Simulation summary

r2SCAN+rVV10 predicts that PbLa2Te4 [#122] has a theoretical band gap E_g of 1.6 eV.
DFT-HSE06 gives Ba3VO6 [#36] a theoretical band gap E_g of 1.1 eV.
DFT-HSE06 gives SrTi2O5 [#5] a theoretical band gap E_g of 3.5 eV.
DD-RSH-CAM with spin-orbit coupling predicts that Au2SiTeS2 [#69] has a theoretical band gap E_g of 1.9 eV.
DFT-HSE06 predicts that KCuZnTe2 [#119] has a theoretical band gap E_g of 1.8 eV.
DFT-HSE06 predicts that Ti15MoS32 [#166] has a theoretical band gap E_g of 0.5 eV.
an optimally tuned hybrid with spin-orbit coupling predicts that ordered ZnTe0.75Se0.25 [#215] has a theoretical band gap E_g of 2.2 eV.
DFT-HSE06 gives BaGa2SiSe6 [#1] a theoretical band gap E_g of 3.1 eV. Experiment gives BaGa2SiSe6 (alloy, R3) a band gap of 2.88 eV.